formula	space group	case	measured	method	cell volume per atom [Å³/atom]
monoclinic Li2MnO2F	Cc	-	-	GGA-PBEsol	8.7
ScRuGe	P-62m	-	-	PET-OMat-S (machine-learned potential)	16.4
cubic AuIn	Pm-3m	-	-	GGA-PBEsol	20.0
orthorhombic HfW3O8	Immm	-	-	GGA-PBE	11.7
orthorhombic PbBr2	Cmce	(001) in-plane biaxial strain of +1%	unstrained PbBr2 (Pnma): volume = 30.32 Å³/atom (diffraction)	rev-vdW-DF2	36.5
trigonal Si2CGe	P3m1	-	-	GFN1-xTB (tight binding)	17.6
tetragonal HfVN2	P4/mmm	spin-unpolarized	-	r2SCAN meta-GGA	10.3
hexagonal W6MoN7	P-6m2	-	-	GGA-PBEsol	10.0